Ge6S3SeTe2 [Pm], neutral vacancy on the sulfur sublattice (VS) (site 3 of 3), supercell size: 24 atoms by HSEsol -> calculated largest E_g near the Fermi energy 0.438 eV, calculated HOMO-LUMO gap 0.438 eV
NbTaN2 [P3m1] by LDA -> density of states within about 0.4 eV of the Fermi energy 0.209 states/eV per atom
InGa2As2Sb [I-4m2], (100) surface, 4.2 Å film by LDA (remark: doubtful: it includes the strain energy of another functional's geometry) -> surface energy per unit area 0.59 J m⁻²
Sn2Pb5Se7 [P-1], indium replacing tin (InSn), 1-in-4 replacement by LDA (remark: doubtful: it includes the strain energy of another functional's geometry) -> ΔE_sub 0.23 eV
GaCu2AgS4 [Pmn2_1], (110) slab, d_slab = 9.7 Å by r2SCAN -> surface energy per unit area 0.36 J m⁻²
Au2RhNb2 [Immm], (001) slab, d_slab = 14.3 Å by HISS+SOC -> calculated E_g 0.00 eV
Pt3Ni2Co2Mn [Cm] by PBEsol -> volume 12.6 Å³ per atom
RbTi5Se8 [C2/m], neutral Se vacancy (site 1 of 4), 28-atom cell by HSE06 -> density of states within about 0.4 eV of the Fermi energy 0.397 states/eV per atom
WTiB2 [Pmc2_1], neutral boron self-interstitial (B(i)), supercell size: 32 atoms by LDA -> density of states within about 0.4 eV of the Fermi energy 0.237 states/eV per atom
Ta2FeS6 [C2/m], neutral vacancy on the sulfur sublattice (VS) (site 2 of 3), supercell size: 27 atoms by rVV10 -> density of states within about 0.4 eV of the Fermi energy 0.353 states/eV per atom, spin polarisation in the vicinity of the Fermi level -45.30 %, net spin magnetic moment per cell 6.415 μ_B, max. atomic spin moment m_s 2.746 μ_B
CaSiN2 [I-42d], (110) slab, d_slab = 3.7 Å by PBEsol -> calculated lowest direct band-gap energy E_dir 2.265 eV; vs measured: bulk CaSiN2 (Pbca): optical gap = 4.5 eV (at an unstated temperature, by diffuse reflectance)
Nb2Au [I4/mcm] by r2SCAN -> volume 18.3 Å³ per atom
Ni7Nb [P-6m2], gold replacing nickel (AuNi) (site 3 of 3), 1-in-21 replacement by r2SCAN -> ΔE_sub 0.49 eV
Nb6Mg3O11 [P-3m1], molybdenum replacing magnesium (MoMg) (4-fold site), 1-in-6 replacement by r2SCAN -> unit-cell parameter a 6.059 angstrom, lattice parameter c 7.489 angstrom, average distance from the impurity site to the 4 nearest atoms 1.965 angstrom, relative variation of the volume per atom 0.643 %
PtTlAsO6 [P312] by r2SCAN -> heat of formation -1.01 eV atom⁻¹
Sn3Ga3Ag2 [C222] by r2SCAN+SOC -> density of states within about 0.4 eV of the Fermi energy 0.367 states/eV per atom
Nb5Te [Cmmm], (010) slab, d_slab = 13.7 Å by r2SCAN -> average nearest-neighbor distance 2.861 angstrom, film thickness t from the outermost nuclear positions 11.47 angstrom, shortest nearest-neighbor distance 2.809 angstrom
Ba2AuCuAs2 [P-6m2], (11-20) surface, 6.6 Å film by PBEsol -> surface energy per unit area 0.77 J m⁻²
RuCo6 [R-3m] by SOGGA -> density of states within about 0.4 eV of the Fermi energy 1.267 states/eV per atom, spin polarisation in the vicinity of the Fermi level -43.15 %, max. atomic spin moment m_s 1.651 μ_B
CuBC4N4 [P-43m], indium replacing copper (InCu), 1-in-4 replacement by r2SCAN -> calculated largest E_g near the Fermi energy 2.491 eV, calculated HOMO-LUMO gap 0.000 eV
PtLaSi2 [Cmcm], neutral vacancy on the silicon sublattice (VSi) (3-fold site), supercell size: 32 atoms by PBEsol -> density of states within about 0.4 eV of the Fermi energy 0.392 states/eV per atom
Pt5Ta4 [I4/mmm] by PBEsol -> calculated E_g 0.00 eV
Bi2YbO4I [P4/mmm], neutral vacancy on the ytterbium sublattice (VYb), relative to the pure elements, supercell of 32 atoms by PBEsol -> formation enthalpy 11.13 eV
ZrHf4Se5Te5 [P3m1], neutral vacancy on the hafnium sublattice (VHf) (site 2 of 4), supercell size: 45 atoms by r2SCAN+D3(BJ) -> density of states within about 0.4 eV of the Fermi energy 0.182 states/eV per atom